Calculated properties

Ra2SH2 (I4/mmm) / r²SCAN / theoretical E_g 2.70 eV
RuNiAl12 (Amm2), neutral Ni interstitial, 28-atom cell / PBEsol / density of states N(E) averaged over approximately E_F ± 0.4 eV 0.387 states/eV per atom
cubic Cr₄AlTe₈ (F-43m), neutral Cr vacancy, calculated in a cell of 26 atoms / HISS / total spin moment m_s of the cell 16.9 μB / maximum local spin moment 3.499 μB
PtNb2S6 (C2/m), sheet, 1 layer / rev-vdW-DF2 (remark: doubtful) / E_vac − E_F 5.74 eV
tetragonal La₂NbO₅ (I4/m), substitutional Ta impurity at the Nb site, sublattice concentration 1/4 / r²SCAN / substitution energy -0.49 eV
rhombohedral Mn₃WO₆ (R3), neutral Mn vacancy (site 2 of 3), calculated in a cell of 40 atoms / HSE06 / theoretical maximum gap around the Fermi energy 2.693 eV / theoretical HOMO-LUMO gap 2.693 eV / total spin moment m_s of the cell 17 μB / maximum local spin moment 4.429 μB
trigonal CoNiCu₆ (P3m1) / SevenNet-l3i5 (machine-learned potential) / single-crystal elastic constant C44 43.38 GPa / Voigt-Reuss-Hill Poisson ratio ν_VRH 0.359 / polycrystalline longitudinal sound velocity 5.142 km s⁻¹ / isotropic aggregate V_S 2.409 km s⁻¹ / θ_D^el 356.9 K
delafossite AgAlO₂ (R-3m), substitutional Te impurity at the Ag site, Te doping level: 25% / HSE06 / theoretical maximum gap around the Fermi energy 2.006 eV / theoretical HOMO-LUMO gap 0.000 eV; vs measured: undoped AgAlO2 (R-3m): optical gap = 3.6 eV (powder, diffuse reflectance)
Li2FeSiO4 (Pmn21), Cr substituting for Fe, 1 in 4 / optB88-vdW / theoretical HOMO-LUMO gap 0.197 eV
trigonal WMo₂VTe₈ (P3m1) / GAM / maximum local spin moment 1.113 μB
HfNi2B2 (I4/mmm) / PBEsol / single-crystal elastic constant C33 463.2 GPa / single-crystal elastic constant C44 181.8 GPa / Voigt-Reuss-Hill Poisson ratio ν_VRH 0.244 / polycrystalline longitudinal sound velocity 6.662 km s⁻¹ / isotropic aggregate V_S 3.875 km s⁻¹ / θ_D^el 594.4 K
monoclinic Fe₃Ni₂Cu (C2) / rVV10 / net magnetic moment μ 1.44 μ_B/atom
rhombohedral SiSbSe₃ (R-3) / HSE06+D3 / conduction-band effective mass 0.18 m0
K2ZrF6 (C2/c), (010) surface, 11.4 Å film / PBEsol / electron affinity χ 1.34 eV
rhombohedral RuPt₂Al₄ (R-3m), (10-11) facet, 10.8-Å-thick slab / r²SCAN+rVV10 / E_vac − E_F 4.50 eV
tetragonal HfSc₇As₄ (I-42m) / SevenNet-0 (machine-learned potential) / enthalpy of formation -0.93 eV per atom
tetragonal BaAg₂GaGe (P4/nmm), (100) facet, 6.8-Å-thick slab / r²SCAN+SOC (remark: doubtful: it includes the strain energy of another functional's geometry) / surface energy σ 0.79 J/m^2
rhombohedral Mg₂InN (R-3m), (11-20) facet, 6.4-Å-thick slab / TM / density of states N(E) averaged over approximately E_F ± 0.2 eV 0.214 states/eV per atom
tetragonal CaYPd₆ (P4/mmm) / HSE06 / density of states N(E) averaged over approximately E_F ± 0.4 eV 0.351 states/eV per atom
Ge (P43212) / r²SCAN / cell length a 5.948 angstrom / lattice constant c 7.101 angstrom; vs measured: a = 5.93, c = 6.98 Å (γ, tP12, metastable, decompressed from β-Ge)
TaNb2WC4 (R3m) / PBEsol / bulk modulus 343 GPa
Ba3In2As4 (C2/m) / MS1 / theoretical E_g 0.27 eV
tetragonal La₂Rh₃ZnGe₄ (P-4m2), neutral Zn on the Rh site (4-fold site), calculated in a cell of 30 atoms / r²SCAN / mean radial shift ⟨Δr⟩ of the defect's first neighbours (negative if inward) 0.054 angstrom / maximum host-atom displacement Δr_max 0.066 angstrom
monoclinic Ti₅TaN₆ (C2/m), (010) facet, 13.5-Å-thick slab / vdW-DF-cx / E_vac − E_F 2.92 eV
AuAg5Zn6 (Cmmm), (010) surface, 6.6 Å film / r²SCAN / average distance from each atom to its closest neighbor 2.710 angstrom / height difference between the highest and lowest nuclei in the film 4.686 angstrom / minimum atomic pair distance r_min 2.674 angstrom
Ruddlesden–Popper Sr₃Ti₂O₇, substitutional Mo impurity at the Sr site (12-fold site), Mo doping level: 8.33% / r²SCAN+rVV10 / theoretical maximum gap around the Fermi energy 2.022 eV / theoretical HOMO-LUMO gap 0.183 eV; vs measured: undoped Sr3Ti2O7 (I4/mmm): band gap = 3.44 eV (powder, 295 K, diffuse reflectance)
tetragonal Zr₂Ni₂Sn (P4₂/mnm), (100) facet, 10.5-Å-thick slab / HSEsol / theoretical E_g 0.00 eV
orthorhombic Fe₃Co₃Pt₂ (Fmmm) / HSE06 (remark: doubtful: it relaxed to a cell whose proportions differ from the given one's by over 8%) / polycrystalline longitudinal sound velocity 4.744 km s⁻¹ / isotropic aggregate V_S 2.454 km s⁻¹ / θ_D^el 345.1 K
ZnGeO3 (Pnma) / PBEsol / theoretical E_g 1.95 eV
monoclinic Cd₄ZnSeTe₄ (Cm) / HSE06 / theoretical maximum gap around the Fermi energy 1.346 eV / theoretical HOMO-LUMO gap 1.346 eV
monoclinic Pd₅Au₇ (C2/m) / EAM (force field) / lowest ω_opt(Γ) (< 0 if imaginary) 40.92 cm-1
chalcopyrite CdGeAs2 (I-42d), Be substituting for Cd, 1 in 8 / optB86b-vdW (remark: doubtful: the k-points may have missed a band edge, or a crossing of bands) / theoretical HOMO-LUMO gap 0.113 eV